Simulation summary

CuSbS2 (P3m1)
functional: PET-OMat-S (machine-learned potential)
E_f: 0.0 eV atom⁻¹
measured: CuSbS2 (Pnma): formation enthalpy = -127 kJ/mol, or -0.329 eV per atom (at 298 K, by electromotive force measurements)